Computed values

orthorhombic strontium orthogermanate (Ama2, No. 40), -3% biaxial strain parallel to (010) / LDA / calculated energy gap: 3.09 eV
orthorhombic ordered InAs0.5Sb0.5 (Pmm2, No. 25) / M06-SX / calculated energy gap: 0.00 eV [lab value: InAs0.5Sb0.5 (alloy, zinc blende, F-43m): band gap 0.11 eV (film, 5 K, magneto-infrared transmission)]